Simulation summary

With r2SCAN meta-GGA, we obtain for NZr2 (P42/mnm, No. 136) an average volume per atom of 16.1 Å³ per atom.

With r2SCAN meta-GGA, we obtain for H8RuSr (I41/acd, No. 142) an average volume per atom of 9.2 Å³ per atom.

With r2SCAN meta-GGA, we obtain for PbPdTl (Fmmm, No. 69) an average volume per atom of 23.1 Å³ per atom.

With r2SCAN meta-GGA, we obtain for AlIn2Pd5 (Pbam, No. 55) an average volume per atom of 15.9 Å³ per atom.

With HSE06 hybrid DFT, we obtain for Cu3Ga3P8S4Si5 (C2, No. 5) an average volume per atom of 18.9 Å³ per atom.

Calculations on N4NaZr3 (R-3m, No. 166) with r2SCAN meta-GGA yield an average volume per atom of 12.7 Å³ per atom.

Calculations on Ca2Ni7 (R-3m, No. 166) with r2SCAN meta-GGA yield an average volume per atom of 13.9 Å³ per atom.

With r2SCAN meta-GGA, we obtain for V3S4 (trivanadium tetrasulfide) (P63/m, No. 176) an average volume per atom of 18.4 Å³ per atom. Experimentally, it has a volume of 16.91 Å³/atom (170 K, diffraction).

With r2SCAN meta-GGA, we obtain for TcW3 (Cmmm, No. 65) an average volume per atom of 15.5 Å³ per atom.

Calculations on EuIr4B4 (P42/n) with r2SCAN meta-GGA yield an average volume per atom of 12.9 Å³ per atom. Experiment gives it a volume of 12.84 Å³/atom (diffraction).

Calculations on C3In11N15 (P31m, No. 157) with r2SCAN meta-GGA yield an average volume per atom of 15.9 Å³ per atom.

Calculations on Ag2F18Hg2Pd (P-3, No. 147) with r²SCAN+rVV10 yield an average volume per atom of 13.6 Å³ per atom.

With r²SCAN+rVV10, we obtain for AlSi12C12NH (P-3m1) an average volume per atom of 10.3 Å³ per atom.

With HSEsol, we obtain for Ge5S4Se (C2/m, No. 12) an average volume per atom of 19.5 Å³ per atom.

Calculations on As2Bi14Mg3Ni5O48 (P2, No. 3) with r²SCAN+U yield an average volume per atom of 12.2 Å³ per atom.

With r2SCAN meta-GGA, we obtain for Er16Pt42Rh3Ru3 (R3m, No. 160) an average volume per atom of 16.7 Å³ per atom.